Simulation summary

| crystal | symmetry | system | expt. | theory | remark | result |
|---|---|---|---|---|---|---|
| HfIn2F8 (hafnium indium fluoride) | #12 | - | - | DFT-PBEsol | - | bulk modulus B 33 GPa |
| Ta3WAs4 (tantalum tungsten arsenide) | #6 | - | - | DFT (r2SCAN) | - | mean density of states in a window of roughly ±0.4 eV centred on EF 0.368 states/eV per atom; energy relative to the Cc ordering -1.419 meV per atom |
| BaYMn4P4 (barium yttrium manganese phosphide) | #123 | external pressure of 1.5 GPa | - | DFT (LDA) | - | net magnetic moment μ 0.15 μ_B/atom |
| FeCo2Pd | P3m1 | - | - | DFT-PBEsol | without LO-TO splitting | highest optical phonon frequency at Γ 278 cm⁻¹ |
| Hf4TiMo intermetallic | #38 | external pressure of 8 GPa | - | HSE12s | - | calculated bandgap energy 0.00 eV |
| AgCr4MnSe8 (silver chromium manganese selenide) | #216 | - | - | sX-LDA | - | net magnetic moment μ 1.14 μ_B/atom |
| Pt | R-3m | - | - | DFT (LDA) | - | mean density of states in a window of roughly ±0.2 eV centred on EF 1.845 states/eV per atom; average Fermi velocity 3.490 10⁵ m/s |
| LaAgF4 (lanthanum silver fluoride) | #123 | - | - | TASK | doubtful | reciprocal of the direction-averaged inverse hole effective mass 8.363 m_0 |
| Na2H11PO8 | #31 | under uniaxial strain of -1.5% in the [100] direction | - | r2SCAN+D3(BJ) | - | distance from hydrogen to the furthest atom in its first coordination sphere 1.409 Å; mean transverse normal strain 0.411 % |
| silver indium diselenide (AgInSe2) | #166 | - | AgInSe2 (I-42d): volume = 27.27 Å³/atom (diffraction) | HISS | - | V/N 22.5 Å³ per atom |
| Na4WO5 (sodium tungsten oxide) | #79 | - | - | revTPSS | - | calculated minimum direct energy gap 3.783 eV |
| Pb2ScBiO6 (lead scandium bismuth oxide) | #148 | under uniaxial strain of +1.5% in the [0001] direction, other dimensions fixed | - | DFT-PBEsol | doubtful | reciprocal of the direction-averaged inverse hole effective mass 1.569 m_0 |
| Ag4Sn2BiSb (silver tin bismuth antimonide) | #22 | - | - | DFT-PBEsol | doubtful: the cell's symmetry or starting geometry may have kept it from a lower structure | formation energy from the elements 0.16 eV atom⁻¹ |
| CaZnCdWO6 | #146 | - | - | DFT (r2SCAN) | - | optical reflectance for 589 nm light 15.64 %; refractive index n (λ = 589 nm) 2.308; extinction coefficient k at 589 nm 0.000; refractive index n (λ = 193 nm) 1.700; extinction coefficient k at 193 nm 0.639 |
| Pb3SSe2 | #164 | +1.5% (0001) biaxial strain | - | DFT (r2SCAN) | - | εzz (z normal to the (0001) plane) -1.572 % |
| Rb2Sn2PBi | #156 | - | - | TASK | doubtful: the gap is so narrow that the bands may be inverted | reciprocal of the direction-averaged inverse hole effective mass 0.189 m_0 |